We ran revPBE on C15 YFe₂ and found that its volume is 17 Å³ per atom.

We ran r2SCAN+rVV10 on Pd2HfIn [Fm-3m] and found that its volume is 17 Å³ per atom.

When α-lithia is calculated with RPBE, the volume is 9 Å³ per atom. As measured, it has a volume of 8.18 Å³/atom (diffraction).

When RhSn₂ [I4/mcm] is calculated with r2SCAN+D4, the volume is 19 Å³ per atom. In experiments on it, the volume is 19.37 Å³/atom (diffraction).

When PbBrF [P4/nmm] is calculated with DFT-PBEsol, the volume is 22 Å³ per atom. Measurements on PbBrF (P4/nmm) find a volume of 22.10 Å³/atom (diffraction).

When CoGa₃ [P4₂/mnm] is calculated with vdW-DF2, the volume is 18 Å³ per atom. Experimentally, it has a volume of 15.60 Å³/atom (diffraction).

We ran AM05 on rock-salt cesium hydride and found that its volume is 33 Å³ per atom. Experimentally, it has a volume of 32.40 Å³/atom (diffraction).

We ran r2SCAN+D3 on trirutile-type nickel tantalate and found that its volume is 11 Å³ per atom. Measurements on NiTa2O6 (P42/mnm) find a volume of 11.33 Å³/atom (diffraction).